When pseudocubic cadmium indium selenide (-2.4% [100] uniaxial strain) is calculated with PBE+D3(BJ), the volume is 28.6 Å³/atom.
We ran WC on SnTlLiSb₂ (No. 115) and found that its formation energy is -0.03 eV/atom.
We ran r2SCAN+D3(BJ) on Sn₃S₂Se₄ (No. 156) and found that its calculated smallest direct gap is 1.304 eV.
When ordered Ga₀.₈₇₅Al₀.₁₂₅As (No. 6) is calculated with r²SCAN, the lattice constant a is 6.589 Å, the lattice constant b is 7.992 Å, the lattice constant c is 6.919 Å, the density is 5.080 g/cm³, the mean distance to the nearest neighbour is 2.451 Å and the β of the conventional cell is 90.00 °.
We ran PBEsol on α-cristobalite silicon dioxide (No. 92) (remark: without LO-TO splitting) and found that its highest zone-center phonon is 1184 cm-1. In experiments on SiO2 (P41212), the highest zone-centre phonon is 1196 cm⁻¹ (powder, infrared spectroscopy).
We ran PBE on rocksalt vanadium monocarbide and found that its formation energy is -0.50 eV/atom. In the lab, it shows a formation enthalpy of -100.9 kJ/mol (NaCl type).
We ran LDA on AlSc₅N₆ (No. 8) and found that its electron effective mass is 0.41 m_e.
When NbTaCN (No. 160) is calculated with PBE, the volume is 11.0 Å³/atom.
When TaNbN2 (Pc) is calculated with rSCAN, the calculated band gap is 0.71 eV.
When NiVBiO6 (Cc) is calculated with r2SCAN+rVV10, the largest spin moment on one atom is 1.014 μB.
We ran PBE+D3(BJ) on NbWS4 (P-6m2) (+1% biaxial strain in the (0001) plane) and found that its density of states within about 0.2 eV of the Fermi level is 0.434 states/eV per atom, its energy relative to the unstrained cell is 2.735 meV/atom and its mean in-plane stress, positive in tension is 2.643 GPa.
We ran LDA on SnSi₂Ge₃ (No. 119) (biaxial ε_∥ = +3%, (001) plane) and found that its mean in-plane stress, positive in tension is 3.602 GPa.
When a sheet of TiSnSSe3 is calculated with r²SCAN, the work function is 5.96 eV.
When Hf₂ScKO₆ (No. 123) is calculated with PBE, the volume is 13.5 Å³/atom.
When ZnGeN2 (P3m1) (+1.6% uniaxial strain along [11-20]) is calculated with PET-OMAD-S (machine-learned potential), the lowest optical phonon at the zone centre (negative if imaginary) is 115.5 cm⁻¹.
When AlB₂N₃ (No. 186) (biaxial ε_∥ = +1%, (0001) plane) is calculated with LDA (remark: without LO-TO splitting), the highest zone-center phonon is 1248 cm-1.
When ZnAgLaAs₂ (No. 156) (strained +5.4% in shear between [11̄00] and [0001]) is calculated with PBE, the lowest optical phonon at the zone centre (negative if imaginary) is 62.38 cm⁻¹.
We ran PBEsol on M'-type yttrium tantalate (biaxial ε_∥ = -2.25%, (001) plane) and found that its energy relative to the unstrained cell is 11.98 meV/atom and its mean in-plane stress, positive in tension is -7.016 GPa.
We ran MACE-MPA-0+D3(BJ) (machine-learned potential) on K2GeF6 (P-3m1) (+1% uniaxial strain along [0001]) and found that its energy relative to the unstrained cell is 0.198 meV/atom and its uniaxial stress, positive in tension is 0.425 GPa.
We ran PBE on SrPbZr2O6 (Pmm2) and found that its density is 6.420 g/cm³, its mean distance to the nearest neighbour is 2.162 Å, its lattice constant a is 4.158 Å, its lattice constant b is 8.349 Å, its lattice constant c is 4.272 Å and its mean distance from the Sr site to its 4 nearest neighbours is 2.721 Å.
When ZrCr₂CN₂ (No. 107) is calculated with r2SCAN+rVV10, the magnetic moment is 0.89 μB/atom.
When InBN2 (P-62m) is calculated with HSE06@PBE, the calculated band gap is 2.22 eV.
We ran GLLB-SC on ordered Sn₀.₁Si₀.₄Ge₀.₅ (No. 8) and found that its hole mass (harmonic mean over directions) is 0.122 m_e.
We ran MACE-MPA-0 (machine-learned potential) on CoRhAs (P-62m) (at 2 GPa) and found that its volume is 13.8 Å³/atom. In the lab, CoRhAs (Pnma) at ambient pressure shows a volume of 12.99 Å³/atom (diffraction).